α-alane (AlH3) by r2SCAN -> cell volume per atom 8.3 A^3/atom [lab value: AlH3 (Pnnm): volume 9.52 Å³/atom (293 K, diffraction)]